Calculated properties

1. Sr2TeI2 (space group R-3m): rVV10 volume 42.0 Å³ per atom
2. ZrTi3Co2Ni2Ge4 (space group Pm), at 1.5 GPa: DFT (r2SCAN) volume 14.0 Å³ per atom
3. Sc3GaAlSb5 (space group Imm2): DFT (r2SCAN) volume 33.3 Å³ per atom
4. ordered MgP0.5Sb1.5 (space group No. 36): GAM volume 32.7 Å³ per atom
5. MgSiO3 post-perovskite, (001)-plane biaxial strain: -2%: DFT (r2SCAN) volume 7.8 Å³ per atom [experimental value: unstrained MgSiO3 (Pbca): volume 10.42 Å³/atom (diffraction)]
6. MoMn3Pd12 (space group No. 123), at p = 1.5 GPa: DFT (PBEsol) volume 14.3 Å³ per atom
7. C8H5ClN4 (space group No. 2): rVV10 (remark: doubtful: the cell isn't fully relaxed) volume 11.0 Å³ per atom [experimental value: volume 11.48 Å³/atom (187 K, diffraction)]
8. ordered Nb1.5Ta1.5HfC4 (space group No. 10): DFT (r2SCAN) volume 11.5 Å³ per atom
9. Ag2Se (space group No. 164): WC volume 19.8 Å³ per atom [experimental value: Ag2Se (P212121): volume 19.86 Å³/atom (290 K, diffraction)]
10. Cu6Ge (space group No. 166), at p = 2 GPa: DFT (PBEsol) volume 11.8 Å³ per atom
11. TiS2 (space group No. 205): r2SCAN+D3(BJ) volume 17.7 Å³ per atom [experimental value: TiS2 (C2/m): volume 39.12 Å³/atom (diffraction)]
12. V4FeZn (space group No. 123): MACE-MPA-0 (machine-learned potential) volume 13.4 Å³ per atom